- Ba2TiNbO6 [P4/mmm]: PBE average volume per atom 13.6 Å³/atom
- ordered Cd0.5Zn0.5Se [Cm], ε_biax = -2.4% in the (001) plane: PBEsol average volume per atom 24.6 Å³/atom
- LaYAl2O6 [P4/mmm], +1.6% uniaxial strain along [001]: SevenNet-l3i5 (machine-learned potential) average volume per atom 10.8 Å³/atom
- WSTe [P-6m2], under uniaxial strain of +1.2% in the [11-20] direction: MACE-MPA-0+D3(BJ) (machine-learned potential) average volume per atom 21.2 Å³/atom
- TiSnS2Se2 [Pm]: rev-vdW-DF2 average volume per atom 23.5 Å³/atom
- ordered Zr0.5Ti0.5N [R-3m], ε_biax = +1.6% in the (0001) plane: PBE average volume per atom 11.1 Å³/atom
- ordered In0.5Ga0.5Sb0.5As0.5 [I212121]: SevenNet-l3i5 (machine-learned potential) average volume per atom 29.7 Å³/atom
- stannite Cu2ZnSiS4 [I-42m]: LDA average volume per atom 17.1 Å³/atom; vs measured: Cu2ZnSiS4 (Pmn21): volume = 18.26 Å³/atom (296 K, diffraction)
- Re3SSe4Te [Cm]: PBE+D3(BJ) average volume per atom 19.9 Å³/atom
- MoPtSe4 [P-6m2]: PBE+D3(BJ) average volume per atom 20.0 Å³/atom
- Mg2TiSiO6 [Cm]: r2SCAN average volume per atom 10.8 Å³/atom
- TaGeSi [Fdd2]: r2SCAN average volume per atom 15.4 Å³/atom
- PtCuSn2 [P-3m1], ε_biax = +1% in the (0001) plane: PET-OMat-S (machine-learned potential) average volume per atom 20.4 Å³/atom
- Bi2InN3 [P-3m1]: PET-OMat-S (machine-learned potential) average volume per atom 15.7 Å³/atom
- HfZrSiGeO8 [I-4m2]: PBE average volume per atom 11.5 Å³/atom
- ordered W0.75Mo0.25S3 [P4/mmm]: PET-MAD-S 1.6 (machine-learned potential) average volume per atom 25.3 Å³/atom